Calculations on shandite-type Ni3Sn2S2 [R-3m, #166] with hybrid DFT (HSE06) yield a computed energy gap of 0.00 eV. In experiments on it, the band gap is 0 eV (metallic, no gap).
With hybrid DFT (HSE06), we obtain for RbZnSbCl6 [P312] a computed energy gap of 4.24 eV.
With DFT (r2SCAN), we obtain for Ti8Al2C3N3 [P-3m1, #164] a computed energy gap of 0.00 eV.
With hybrid DFT (HSE06), we obtain for C8H8ClN3S [P-1, #2] a computed energy gap of 3.36 eV.
Calculations on BaCaSn3 [P42/mmc, #131] with DFT (r2SCAN) yield a computed energy gap of 0.00 eV.
With hybrid DFT (HSE06), we obtain for Sr3CrN4 [Pnma, #62] a computed energy gap of 2.68 eV.
With hybrid DFT (HSE06), we obtain for Rb2ZnBr4 [Pnma] a computed energy gap of 4.96 eV.
With DFT (r2SCAN), we obtain for Ca3Y2TaN6 [C2/m, #12] a computed energy gap of 0.00 eV.
With hybrid DFT (HSE06), we obtain for NaTiO(AsO4) [P21/c, #14] a computed energy gap of 4.82 eV.
With hybrid DFT (HSE06), we obtain for GdAt3 [R-3, #148] a computed energy gap of 3.12 eV.
With hybrid DFT (HSE06), we obtain for Pd2BiSb [P-6m2, #187] a computed energy gap of 0.00 eV.
With r2SCAN+rVV10, we obtain for C3H15Cl3MnNO3P [P21, #4] a computed energy gap of 3.83 eV.
With hybrid DFT (HSE06), we obtain for Ce2TaReN6 [P21/c] a computed energy gap of 0.00 eV.
Calculations on Ce4MoO10 [R-3m, #166] with hybrid DFT (HSE06) yield a computed energy gap of 1.56 eV.
With hybrid DFT (HSE06), we obtain for KNa2ZnF5 [Immm, #71] a computed energy gap of 6.86 eV.
Calculations on Rb2KPuCl6 [P21/c, #14] with r2SCAN+U yield a computed energy gap of 2.07 eV.
With hybrid DFT (HSE06), we obtain for Ca4SbAs2 [I-42d] a computed energy gap of 0.00 eV.
With hybrid DFT (HSE06), we obtain for C15H22O [P21, #4] a computed energy gap of 4.66 eV.
With hybrid DFT (HSE06), we obtain for MgCoGe2O6 [P-1, #2] a computed energy gap of 3.27 eV.
With hybrid DFT (HSE06), we obtain for Sc8SiSe4S3 [R-3m, #166] a computed energy gap of 0.00 eV.
With r2SCAN+rVV10, we obtain for YScSb2 [P4/mmm, #123] a computed energy gap of 0.00 eV.
With hybrid DFT (HSE06), we obtain for BiMn7O12 [Cm] a computed energy gap of 0.54 eV.
With hybrid DFT (HSE06), we obtain for C13H13FO4S [P-1, #2] a computed energy gap of 4.45 eV.
With r2SCAN+rVV10, we obtain for LaY2ScAs4 [P2/m] a computed energy gap of 0.00 eV.
Calculations on K3TlF4 [I4/mmm, #139] with hybrid DFT (HSE06) yield a computed energy gap of 5.15 eV.
With r2SCAN+rVV10, we obtain for C10H12Br6N4O [Fdd2] a computed energy gap of 3.69 eV.
With hybrid DFT (HSE06), we obtain for NaAgC2 [P4/mmm, #123] a computed energy gap of 1.92 eV.
Calculations on Sr2Cu4ZnGa3 [P-4m2, #115] with DFT (r2SCAN) yield a computed energy gap of 0.00 eV.
With DFT (r2SCAN), we obtain for HoBiCd2O6 [R3, #146] (remark: 4f levels left out) a computed energy gap of 1.57 eV.
Calculations on Ta3NbAu [P-1] with DFT (r2SCAN) yield a computed energy gap of 0.00 eV.
With hybrid DFT (HSE06), we obtain for Sr8AuP5 [I-4, #82] a computed energy gap of 1.62 eV.
Calculations on Li3Pd4Sb [I4/mmm, #139] with hybrid DFT (HSE06) yield a computed energy gap of 0.00 eV.